{"formula": "MgSbAs", "sg": "Pna2_1, orthorhombic", "xc": "PET-OMat-S (machine-learned potential)", "polycrystalline transverse sound velocity [km s⁻¹]": 1.991, "elastic Debye temperature θ_D [K]": 209.8}
{"formula": "Ti5NbC3", "sg": "P31m, trigonal", "xc": "SevenNet-0 (machine-learned potential)", "incompressibility [GPa]": 139}
{"formula": "rhombohedral potassium niobate", "xc": "AM05", "average volume per atom [Å^3/atom]": 12.9, "experiment": "KNbO3 (P4mm): volume = 12.98 Å³/atom (diffraction)"}
{"formula": "Nb4N5", "sg": "I4/m, tetragonal", "xc": "v2-sregTM", "N(E) within ~0.2 eV of E_F [states/eV per atom]": 0.216}